{"formula": "Rb2Be2Si2O7", "sg": "Pnn2", "xc": "DFT-r2SCAN", "remark": "without LO-TO splitting", "highest-frequency Γ mode without LO–TO splitting [cm^-1]": 1167}
{"formula": "PdCs2As2", "sg": "Cmcm, no. 63", "xc": "r2SCAN+rVV10", "remark": "without LO-TO splitting", "highest-frequency Γ mode without LO–TO splitting [cm^-1]": 290}
{"formula": "BaO4H2", "sg": "Pccn, no. 56", "xc": "DFT-r2SCAN", "remark": "without LO-TO splitting", "highest-frequency Γ mode without LO–TO splitting [cm^-1]": 2658}
{"formula": "TaOCl3", "sg": "Immm", "xc": "r2SCAN+rVV10", "remark": "without LO-TO splitting", "highest-frequency Γ mode without LO–TO splitting [cm^-1]": 479}
{"formula": "BN", "sg": "F-43m, no. 216", "xc": "r2SCAN+D4", "remark": "without LO-TO splitting", "highest-frequency Γ mode without LO–TO splitting [cm^-1]": 1051, "experimental value": "highest zone-centre phonon = 1056 cm⁻¹ (zinc blende (cubic), Raman scattering)"}
{"formula": "SnCsCl3", "sg": "R3m, no. 160", "xc": "r2SCAN+rVV10", "remark": "without LO-TO splitting", "highest-frequency Γ mode without LO–TO splitting [cm^-1]": 116}
{"formula": "Li2Si6O13", "sg": "Ccc2, no. 37", "xc": "r2SCAN+rVV10", "remark": "without LO-TO splitting", "highest-frequency Γ mode without LO–TO splitting [cm^-1]": 1258}
{"formula": "CuVO3", "sg": "Fmmm", "xc": "r2SCAN+rVV10", "remark": "without LO-TO splitting", "highest-frequency Γ mode without LO–TO splitting [cm^-1]": 956}